r²SCAN+rVV10 predicts that COS adsorbed on OH-terminated amorphous SiO2 (4.1 OH nm⁻²) (coverage 0.69 per nm², intact) (remark: one small patch, and a learned potential made the glass; the surface is metastable, as it has a lower form) has a net charge of the adsorbed species by Bader partitioning of 0.01 e and a ΔE_vac on adsorption of 0.09 eV.

scalar-relativistic ωB97M-V predicts that an isolated system of one neutral phosphorus atom and one neutral cobalt atom (lowest electronic state found, relative to the separate atoms) (remark: not checked against measurements) has a two-body interaction energy at 1.8 Å separation of -1.204 eV and a two-body interaction energy at 2 Å separation of -1.744 eV.

r²SCAN gives an In atom (bonded to 6 O; 3.62 Å from the defect) at an O vacancy (charge +2; the missing O was bonded to 2 Ga and 1 Zn; nearest metals Ga at 2.3 Å, Zn at 2.4 Å, Ga at 2.4 Å, Ga at 3.1 Å and In at 3.5 Å) in amorphous InGaZnO4 (remark: such values missed their lab check, which had only other elements; a learned potential made the glass) a ¹¹⁵In C_Q of 182 MHz and an EFG asymmetry parameter η of 0.69.

HSE06 predicts that a P-on-N substitution in β-silicon nitride (on the N site with 3 Si neighbours at a mean 1.74 Å, net spin 0 μB at charge 0 and 1 μB at charge -1) (remark: one charge is never the lowest (negative U); from an extrapolated curve; such barriers missed their lab check, and real ones can be far lower) has a classical e⁻ capture barrier (CCD curve crossing, q_initial = 0) of 0.21 eV, a Marcus electron-capture barrier, q = 0 of 0.23 eV, a classical barrier to hole trapping by the defect in charge state -1, from configuration-coordinate curves of 2.50 eV and a Marcus-theory energy barrier to hole capture, initial charge -1 of 1.89 eV.

HSE06 gives N_S in free-standing monolayer penta-PdS2 (remark: such sites, shapes and spins missed their lab check) a net spin polarization N_↑ − N_↓ in the +1 charge state of 0.0 μ_B, a N–S bond length to the nearest neighbor (q = +1) of 1.55 Å, a Bader charge of the N atom in charge state +1 of -1.18 e, a net spin polarization N_↑ − N_↓ in the 0 charge state of 1 μ_B, a N–S bond length to the nearest neighbor (q = 0) of 1.63 Å and a Bader charge of the N atom in charge state 0 of -1.08 e.

optB88-vdW//rev-vdW-DF2 gives C2 adsorbed on Si-terminated Mo3Si(110) (remark: the same calculation in rev-vdW-DF2 missed its lab check) a formation energy with CH4(g) and H2(g) as reference states of 3.44 eV.

r²SCAN+rVV10 predicts that tricarbonyl(trimethylenemethane)ruthenium adsorbed on a full inhibitor layer of butyltrihydroxysilane (bound by Si(nBu)(OH)3 → SiC4H11O3* + ½ H2; 5.6 per nm²), less one molecule per cell, on TiN(100) (clean surface) (1.78 nm² cell) has a nearest molecule-to-inhibitor H-H distance of 2.21 Å, a height of the precursor Ru atom above the topmost heavy atom of the undisturbed layer of 1.6 Å and a sum of the Bader net atomic charges over the adsorbed molecule of -0.01 e.

ωB97M-V//ωB97X-D3(BJ) gives the gas-phase dissociative electron attachment e⁻ + FeO(OH)2 → FeO(OH)⁻ + OH (remark: not checked against measurements; unsure, as CCSD(T) disagrees; the double hybrid and the other functionals disagree) a 0 K thermochemical threshold energy of 0.58 eV.

transition-state theory on rev-vdW-DF2//r²SCAN+rVV10 predicts that (cyclopentadienyl)trimethoxohafnium adsorbed on a full inhibitor layer of bis(dimethylamino)dimethylsilane (bound by SiMe2(NMe2)2 + H* → SiC4H12N* + C2H7N; 1.7 per nm²), less one molecule per cell, on a-HfO2 slab with 6.7 surface OH per nm² (1.19 nm² cell) (remark: not checked against measurements; one patch of a glass that a learned potential made; with estimated vibrations) has an Arrhenius activation energy for molecular desorption (250 °C) of 1.49 eV, a base-10 logarithm of the rate constant for desorption of the intact molecule in s⁻¹ at 150 °C of 6.3, a base-10 logarithm of the rate constant for desorption of the intact molecule in s⁻¹ at 250 °C of 9.7 and a base-10 logarithm of the rate constant for desorption of the intact molecule in s⁻¹ at 350 °C of 12.0.

r²SCAN gives the nickel monoaluminide (310) surface in Pm-3m, No. 221 (15.4 Å slab, relaxed in the 1×1 cell, cut between atomic planes 0.90 Å apart, with Ni and Al outermost on both sides) (remark: r2SCAN probably overstates the clean faces' magnetism) an electron work function of 4.33 eV. Experimentally, NiAl (CsCl structure (B2), Pm-3m) has a work function of 4.81 eV ((110) face, photoemission low-energy cutoff).

RPBE ΔSCF on r²SCAN+rVV10 geometries gives a Cl atom (bonded to 3 Ru of the surface) of reacted AlCl3 (split into AlCl2 (on Ru) and Cl (on Ru)) on clean Ru(0001) (coverage 0.99 per nm²) (remark: not checked against measurements; other products may be lower) a BE(Cl 2p3/2) + Φ(adsorbate-free surface) − BE(Cl 2p3/2, Cl bonded to Al in AlCl3 gas) of -2.60 eV.

PBEsol gives tellurium-doped o-HfO2 (Pbcn), dopant content 3.12% of cation sites (stress-free, one quasi-random Hf31TeO64 cell) (remark: not checked against measurements) a shortest pseudocubic lattice parameter of 4.915 Å, an intermediate pseudo-cubic cell parameter of 5.209 Å and a length of the longest pseudocubic cell edge of 5.717 Å.